Calculated properties

Compound  Symmetry  System  Functional  Remark  Volume [Å³ per atom]  expt.
tetragonal Ta5Rh  P4/mmm, #123  +2% biaxial strain in the (001) plane  DFT-PBEsol  -  17  -
trigonal Sr2CoZnO2Se2  P3m1, #156  -0.5% uniaxial strain along [11-20]  CHGNet 0.3.0+D3(BJ) (machine-learned potential)  not the ground state  20  -
D022 NbAl3  I4/mmm  -  MACE-MPA-0 (machine-learned potential)  -  15  -
Li2O  Fm-3m  +0.5% uniaxial strain along [001]  rigid-ion Morse (force field)  -  8  unstrained Li2O (Fm-3m): volume = 8.19 Å³/atom (diffraction)